DFT results

According to r2SCAN+SOC, a HfCuP2(101) slab [No. 129] (9.9 Å thick layer) has an electron work function of 5.05 eV.
According to LDA, a thin (100)-oriented layer of In3Ru (around 7 angstroms thick, outermost indium swapped out for cadmium) has an electron work function of 3.84 eV.
At the r2SCAN level, an α-iron disilicide(110) slab (7.6 Å thick layer) shows an electron work function of 4.91 eV. Measurements on FeSi2 (Cmce) find a work function of 4.7 eV (film, ultraviolet photoelectron spectroscopy).
At the r2SCAN level, a CuPd2Fe(100) slab [No. 139] (3.9 Å thick layer) shows an electron work function of 4.75 eV.
According to r2SCAN, an Al4CuCo3(110) slab [No. 10] (6.9 Å thick layer) has an electron work function of 4.64 eV.
At the PBEsol level, a CrV8(100) slab [No. 139] (8.8 Å thick layer) shows an electron work function of 3.90 eV.
At the PBEsol level, a neutral Nb-on-Se antisite (site 2 of 3) in a sheet of Nb2Mo3S7Se3 (30-atom cell) (remark: doubtful) shows an electron work function of 5.75 eV.
At the SG4 level, a thin (110)-oriented layer of InZn2Mg3 (thickness: approx. 9 Å, indexing: ordered cell, substitution: Ag for outermost Mg) shows an electron work function of 3.97 eV.
At the HISS level, a GaIr2Ti8(001) slab [No. 12] (11.9 Å thick layer) shows an electron work function of 3.42 eV.
According to HSE06, an AlGa2Ru3(100) slab [No. 65] (8.4 Å thick layer) has an electron work function of 4.82 eV.
According to rev-vdW-DF2, a PdRuSc2(110) slab [No. 123] (9.1 Å thick layer) has an electron work function of 4.18 eV.
At the BLYP level, a FeNi3(100) slab [No. 129] (3.7 Å thick layer) shows an electron work function of 3.79 eV.
At the r2SCAN level, a GaZr3Hf3Sb2(10-10) slab [No. 189] (19.5 Å thick layer) shows an electron work function of 3.68 eV.
At the HSE06 level, a Sn2Ni3(10-11) slab [No. 166] (8.8 Å thick layer) shows an electron work function of 4.41 eV.
According to PBEsol, the (11-20) surface of IrCo2Pt [R-3m] (7.9 Å film) has an electron work function of 4.84 eV.
At the PBEsol level, a thin (110)-oriented layer of IrFe4 (approx. thickness: 9 Å, orientation: {310} (parent cubic basis), substitution: Mn for outermost Fe) shows an electron work function of 3.92 eV.
According to HISS, Bi replacing vanadium (Bi_V) in a sheet of PdVTe4 (substitution level 1/6) (remark: doubtful: this k-mesh is coarse for a metal) has an electron work function of 5.02 eV.
According to v2-sregTM, a thin (0001)-oriented layer of InZr3 (around 10 angstroms thick, outermost indium swapped out for aluminum) has an electron work function of 4.11 eV.
At the HSE06 level, a PtCa2As2(110) slab [No. 12] (7.9 Å thick layer) shows an electron work function of 4.17 eV.
At the PBEsol level, a SnRuMg2(0001) slab [No. 194] (8.6 Å thick layer) shows an electron work function of 3.28 eV.
At the HSE06 level, a triiron aluminide(10-11) slab [No. 194] (9.0 Å thick layer) shows an electron work function of 4.04 eV.
According to HSE06, an AlNiPdTi(110) slab [No. 216] (6.4 Å thick layer) has an electron work function of 4.22 eV.
According to HSE06, a (001) film of CaPdIn2 (about 8 Å thick, with Sn for the outermost In) has an electron work function of 4.27 eV.
According to HISS, a RhNb(001) slab [No. 51] (14.4 Å thick layer) has an electron work function of 4.43 eV.
According to r2SCAN, the (10-10) surface of CaCu2Ge [P63/mmc] (3.6 Å film) has an electron work function of 3.28 eV.
According to r2SCAN, a thin (11-20)-oriented layer of AlAu6MgBa2 (thickness: approx. 10 Å, indexing: ordered cell, substitution: Cu for outermost Au) has an electron work function of 3.75 eV.
According to HSE06, a SnZnRhIr(110) slab [No. 216] (8.8 Å thick layer) has an electron work function of 4.83 eV.
According to HSE06, a RuV8(110) slab [No. 139] (6.3 Å thick layer) has an electron work function of 4.97 eV.
According to HSE06, the (110) surface of Hf2TaRu [P4/mmm] (6.8 Å film) has an electron work function of 4.23 eV.
According to r2SCAN+SOC, a dihafnium silicide(10-10) slab [No. 189] (18.8 Å thick layer) has an electron work function of 3.89 eV.
According to mBEEF, an Al3Ga2Ag(010) slab [No. 12] (8.7 Å thick layer) has an electron work function of 4.17 eV.
According to HSE06, an Ag2AsS3(010) slab [No. 44] (17.1 Å thick layer) has an electron work function of 5.78 eV.